Computed values

Q: What does LDA give for the (11-20) surface of Pb2SSe (space group R-3m) (8.6 Å film)?
A: The ionization potential is 4.84 eV.

Q: What does HSEsol give for a neutral $\mathrm{Cu_{Se}}$ center in francisite (Cu$_{3}$BiSe$_{2}$O$_{8}$Cl) (30-atom cell) (remark: doubtful: the moment doesn't fit the electron count, so bands are partly filled on this k-mesh)?
A: The calculated maximum bandgap in the neighbourhood of the Fermi energy is 0.993 eV, the calculated E$_{LUMO}$ − E$_{HOMO}$ is 0.000 eV, the cell spin magnetic moment is 4 μB and the maximum atom-resolved spin moment is 0.722 μB.

Task: estimate the LDA result for a neutral P-on-Ga antisite in zinc-blende GaP (space group F-43m) (32-atom cell).
Answer: mean outward NN displacement Δr around the defect 0.052 Å and displacement d$_{max}$ of the most displaced host atom 0.052 Å

Task: estimate the PBE result for the (11-20) surface of Ga3PAs2 (space group P3m1) (5.9 Å film).
Answer: ionization potential 5.01 eV

Task: estimate the PBEsol result for the (11-20) surface of InGa3AlP5 (space group R3m) (3.9 Å film).
Answer: surface energy 0.67 J/m2

Q: What does rev-vdW-DF2 give for a $\mathrm{N_{Se}}$ center (site 1 of 3) in TaMoSe$_{3}$Te (space group P3m1, No. 156) (1 in 12)?
A: The substitution energy is -0.16 eV.

Q: What does PBEsol give for the (001) surface of GeSiO4 (space group P21/c) (9.4 Å film) (remark: doubtful: it includes the strain energy of another functional's geometry)?
A: The surface energy is 1.83 J/m2.

Task: estimate the PBEsol result for diamond (carbon).
Answer: calculated lowest direct bandgap 5.528 eV
Experiment gives it a smallest direct gap of 7.3 eV (diamond).

Q: What does r²SCAN give for HfZrCN (space group P3m1, No. 156)?
A: The average DOS within approximately ±0.2 eV of the Fermi level is 0.287 states/eV per atom and the average v$_{F}$ is 5.532 10⁵ m/s.

Q: What does HSE06 give for the (11-20) surface of ordered ZnSe$_{0.5}$Te$_{0.5}$ (space group P3m1, No. 156) (8.3 Å film)?
A: The calculated band gap is 2.90 eV.
Measurements on bulk ZnSe0.5Te0.5 (alloy, F-43m) find a band gap of 2.3 eV.

Q: What does HSE06@PBE give for an isolated sheet of SnHfO$_{3}$ (space group R-3, No. 148) (2 layers)?
A: The calculated band gap is 3.33 eV.

Task: estimate the r²SCAN result for N substituting for S (site 3 of 3) in Sn2S3Se (space group Imm2) (1 in 12).
Answer: cell parameter a 7.373 Å, cell length b 7.529 Å, c 10.45 Å, average nearest-neighbor distance at the 3-coordinate dopant site 2.201 Å and volume change per atom -1.557 %

Q: What does r2SCAN+rVV10 give for Al$_{5}$BN$_{6}$ (space group P-62m, No. 189)?
A: The volume per atom is 11.7 Å³/atom.

Task: estimate the PBEsol result for the (010) surface of TaVO5 (space group P21/m) (3.7 Å film).
Answer: electron affinity χ 5.04 eV

Task: estimate the PBE0@PBE result for Ge substituting for B in BaGaBO3H2 (space group P63/m) (25% Ge).
Answer: calculated E$_{LUMO}$ − E$_{HOMO}$ 1.909 eV, cell spin magnetic moment 1 μB and maximum atom-resolved spin moment 0.139 μB

Task: estimate the PBEsol result for Sn$_{4}$Ge$_{2}$Se$_{3}$Te$_{3}$ (space group Pm, No. 6).
Answer: cell parameter a 7.319 Å, cell length b 4.229 Å and c 10.52 Å

Q: What does PBEsol give for a neutral Cu-on-In antisite in delafossite CuInO2 (space group R-3m) (28-atom cell)?
A: The cell spin magnetic moment is 2 μB and the maximum atom-resolved spin moment is 0.705 μB.

Q: What does PBEsol give for Ti$_{2}$NbMoN$_{4}$ (space group P3m1, No. 156) (remark: doubtful)?
A: The average DOS within approximately ±0.4 eV of the Fermi level is 0.489 states/eV per atom.

Q: What does SevenNet-0 (machine-learned potential) give for the (100) surface of MnCoB$_{2}$ (space group Pmn2$_{1}$, No. 31) (6.0 Å film)?
A: The surface energy is 2.60 J/m2.

Task: estimate the PBE+D3(BJ) result for the (110) surface of indium phosphide (8.4 Å film) (remark: doubtful: it includes the strain energy of another functional's geometry).
Answer: surface energy 0.78 J/m2
In the lab, it shows a surface energy of 0.86 J/m² ((110) face, fracture surface energy).

Q: What does HSE06@PBE give for a (001) film of Ba2SnO4 (about 13 Å thick, with Pb for the outermost Ba)?
A: The calculated lowest direct bandgap is 4.145 eV.

Q: What does GW (G0W0@PBE) give for Mg$_{2}$SiGeO$_{6}$ (space group R3, No. 146)?
A: The calculated band gap is 6.88 eV.

Q: What does MEAM (force field) give for L10 iron platinum (space group P4/mmm, No. 123)?
A: The volume per atom is 13.3 Å³/atom.
Experimentally, FePt (P4/mmm) has a volume of 13.70 Å³/atom (diffraction).

Task: estimate the vdW-DF-C09 result for the (001) surface of ZrTiO4 (space group P21) (10.3 Å film).
Answer: ionization potential 4.18 eV

Q: What does PBE+D3 give for a sheet of SnSSe (space group C2/m) (2 layers)?
A: The calculated band gap is 0.84 eV.
As measured, SnSSe (alloy, P-3m1) has a band gap of 1.59 eV (nanostructure, diffuse reflectance).

Q: What does HSE06 give for a neutral $\mathrm{Vac_{Ga}}$ center (site 1 of 2) in InGaAlN$_{3}$ (space group P3m1, No. 156) (36-atom cell)?
A: The calculated maximum bandgap in the neighbourhood of the Fermi energy is 0.718 eV, the calculated E$_{LUMO}$ − E$_{HOMO}$ is 0.000 eV, the cell spin magnetic moment is 3 μB and the maximum atom-resolved spin moment is 0.481 μB.

Q: What does PBEsol+U+D3 give for the (0001) surface of AgCu$_{3}$O$_{2}$ (space group R-3m, No. 166) (9.2 Å film)?
A: The ionization potential is 5.49 eV.

Q: What does PBEsol give for the (111) surface of cubic dicalcium silicide (16.6 Å film)?
A: The calculated lowest direct bandgap is 0.661 eV.
Experiment gives bulk Ca2Si (Pnma) a band gap of 0.9 eV (298 K, from conductivity slope or optical absorption edge, not stated which).

Q: What does MEAM (force field) give for the (100) surface of CoCu$_{2}$ (space group C2/m, No. 12) (6.1 Å film)?
A: The surface energy is 1.49 J/m2.

Task: estimate the PBE result for the (11-20) surface of InGaSb2 (space group P3m1) (4.5 Å film).
Answer: average nearest-neighbour interatomic distance 2.691 Å, height difference between the highest and lowest nuclei in the film 3.058 Å and minimum atomic pair distance r$_{min}$ 2.646 Å

Task: estimate the PBE result for the (0001) surface of hcp silver (7.3 Å film).
Answer: surface energy 0.78 J/m2
Measurements on Ag (Fm-3m) find a mean surface energy of 1.14 J/m² (crystal-vapor).

Task: estimate the PBEsol result for a $\mathrm{Ge_{Sb}}$ center (next to 6 Sb) in BiSb$_{3}$ (space group R3m, No. 160) (1 in 21).
Answer: average DOS within approximately ±0.4 eV of the Fermi level 0.239 states/eV per atom